With r2SCAN+rVV10, we obtain for Co2RuTa4Se12 (space group C2/m) an E_f of -0.71 eV atom⁻¹.
Calculations on SrLaAuSe3 (space group P21/m) with r2SCAN+rVV10 yield a hole effective mass along the b axis of 0.19 m0, an a-axis hole effective mass of 1.3 m0 and a hole effective mass perpendicular to the ab plane of 7.8 m0.
With DFT (r2SCAN), we obtain for α-cristobalite SiO2 a cell volume per atom of 14.3 Å³ per atom. As measured, it has a volume of 14.36 Å³/atom (301 K, diffraction).
With DFT (r2SCAN), we obtain for Hf6In2Al (space group P-62m) a Hf 5d PDOS at EF (states/eV/Hf atom) of 0.74, an In 5s PDOS at EF (states/eV/In atom) of 0.017, an In 5p PDOS at EF (states/eV/In atom) of 0.16 and an Al 3p PDOS at EF (states/eV/Al atom) of 0.13.
Calculations on CuMgO2 (space group P21/m) with DFT (r2SCAN) yield an elastic stiffness C11 of 247 GPa, an elastic stiffness C12 of 82.8 GPa, an elastic stiffness C13 of 88.9 GPa, an elastic stiffness C22 of 411 GPa, an elastic stiffness C23 of 94.7 GPa and an elastic stiffness C33 of 215 GPa.
With DFT (r2SCAN), we obtain for La2Pd4InAs3 (space group P-4m2) a minimum palladium–arsenic bond distance d_min of 2.45 Å, a minimum palladium–indium bond distance d_min of 2.68 Å and a minimum lanthanum–arsenic bond distance d_min of 3.23 Å.
Calculations on Hf2FeGa (space group P4/mmm) with DFT (r2SCAN) yield a density of states at the Fermi level with spin-orbit coupling of 0.43 per eV per atom.
With DFT (r2SCAN), we obtain for Au2SnSb (space group Pmmm) a L* of 92, a CIE a* of -2, a CIELAB yellow-blue coordinate b* of -2 and a CIELAB chroma C* of 2.
Calculations on Tm3Pt4 (space group R-3) with DFT (r2SCAN) yield a cell volume per atom of 19.5 Å³ per atom.
With DFT (r2SCAN), we obtain for Gd3Mg3TlIn2 (space group P-62m) an absolute value of eQV_zz/h at the indium nucleus of 161 MHz and a position of the highest-frequency peak in the indium NQR spectrum of 26.8 MHz.
With DFT (r2SCAN), we obtain for Ta2Co3Si (space group P63/mmc) a density of states at the Fermi level with spin-orbit coupling of 0.92 per eV per atom and a cohesive energy including spin-orbit coupling of 6.00 eV atom⁻¹.
Calculations on CaRh2Ga2 (space group P4/mbm) with DFT (r2SCAN) yield a Fermi-level density of states of 0.32 per eV per atom.